Calculated properties

Compound & Symmetry & Method & Bulk modulus [GPa] & lab value \\
\hline
monoclinic In5P3Te3 & No. 8 & r2SCAN+rVV10 & 46 & - \\
rhombohedral Bi3AsTe6 & No. 160 & r2SCAN+rVV10 & 30 & - \\
α-quartz-type iron(III) phosphate & - & r2SCAN+U & 26 & bulk modulus = 24.2 GPa (high-pressure neutron powder diffraction) \\
tetragonal Zn8RhSi7Sb16 & No. 82 & GGA-PBEsol & 57 & - \\
Mg5Hf3 & P4/mmm & r2SCAN+rVV10 & 55 & - \\
Hf4C2O & C2/m & r2SCAN meta-GGA & 193 & - \\
monoclinic GeC6P2H18Cl4 & No. 14 & r2SCAN+rVV10 & 13 & - \\
tetragonal In5PdLa & No. 123 & r2SCAN+rVV10 & 70 & - \\
tetragonal Sn2Pd8As & No. 123 & DFT-LDA & 193 & - \\
InSiO3 & P-31m & r2SCAN meta-GGA & 133 & - \\
cubic Bi4Hg3Ba3 & No. 220 & r2SCAN+rVV10 & 39 & - \\
monoclinic TiCd4Ag8Si3Te8Se8 & No. 5 & r2SCAN+rVV10 & 45 & - \\
trigonal AlTiHf & No. 164 & r2SCAN meta-GGA & 113 & - \\
monoclinic Rh48W23Ti & No. 6 & r2SCAN meta-GGA & 307 & - \\
orthorhombic GaPt4Fe3 & No. 47 & r2SCAN meta-GGA & 209 & - \\
tetragonal AlTcGe & No. 107 & r2SCAN meta-GGA & 189 & - \\
Ag2InGaO4 & C2/m & r2SCAN meta-GGA & 140 & - \\
monoclinic Sb2TeS6 & No. 12 & r2SCAN+D4 & 34 & - \\
tetragonal AuRh2Hf & No. 123 & r2SCAN meta-GGA & 219 & - \\
monoclinic Al4Mn13Sb2Si2O28 & No. 12 & r2SCAN+U & 143 & - \\
hexagonal Fe3TcHf2 & No. 194 & r2SCAN meta-GGA & 174 & - \\
UZr2N3 & P-3m1 & r2SCAN meta-GGA & 235 & - \\
trigonal Nb4Sr5O15 & No. 165 & r2SCAN meta-GGA & 132 & - \\
orthorhombic AlKSb4 & No. 62 & r2SCAN meta-GGA & 24 & - \\